{"compound": "Zr4HfO10", "space_group": "R-3m", "method": "PET-OMAD-S (machine-learned potential)", "atomic volume [Å³/atom]": 10.8}
{"compound": "HfMoCN", "space_group": "P3m1", "method": "revPBE", "density of states within about 0.2 eV of the Fermi energy [states/eV per atom]": 0.358, "⟨vF⟩ [10⁵ m/s]": 3.558}
{"compound": "GaAs", "space_group": "P63/mmc", "method": "PET-OMat-S (machine-learned potential)", "K0 [GPa]": 74, "experiment": "GaAs (F-43m): bulk modulus = 75.5 GPa"}
{"compound": "AgNO₃", "space_group": "R3̄c", "method": "DFT (PBE)", "remark": "without LO-TO splitting", "maximum zone-center phonon frequency (no LO-TO splitting) [cm⁻¹]": 1253}
{"compound": "GaScO₃", "space_group": "R3c", "system": "under uniaxial strain of +1.6% in the [112̄0] direction, other dimensions fixed", "method": "DFT (PBE)", "remark": "doubtful", "directional harmonic mean hole mass ⟨1/mh*⟩⁻¹ [mₑ]": 2.063}
{"compound": "HfZr₂CN₂", "space_group": "P3m1", "system": "uniaxial [0001] strain of +1.2%", "method": "DFT (PBEsol)", "atomic volume [Å³/atom]": 12.0}
{"compound": "Ta₂O₅", "space_group": "Cmmm", "system": "(100) biaxial strain, ε = +1%", "method": "HSE06@PBE", "calculated Eg (direct) [eV]": 4.532, "experiment": "unstrained Ta2O5 (Amm2): band gap = 4.0 eV (powder, diffuse reflectance)"}
{"compound": "Ca₃Fe₂O₅", "space_group": "Immm", "method": "PBE+U", "maximum atom-resolved spin moment [Bohr magnetons]": 3.670}
{"compound": "Sn2Ge3Si3", "space_group": "R3m", "method": "PET-OMAD-S (machine-learned potential)", "K0 [GPa]": 63}
{"compound": "NbZrV₂Si₄", "space_group": "Pmm2", "system": "at a pressure of 12 GPa", "method": "r2SCAN meta-GGA", "a [Å]": 3.505, "b [Å]": 7.039, "cell parameter along the c axis [Å]": 4.582, "crystallographic density Dx [g cm⁻³]": 5.851, "average nearest-neighbor distance ⟨dNN⟩ [Å]": 2.473, "min. Si–1NN distance [Å]": 2.403}
{"compound": "Zr₃Fe₄Sb₂", "space_group": "P6̄2m", "system": "at a pressure of 4.5 GPa", "method": "DFT (PBEsol)", "volumetric change [%]": -2.668}
{"compound": "Ni₇Ru", "space_group": "Im3̄m", "system": "in the unit cell of Fe₇Ru", "method": "DFT (PBEsol)", "total magnetic moment per atom [μ_B/atom]": 0.60}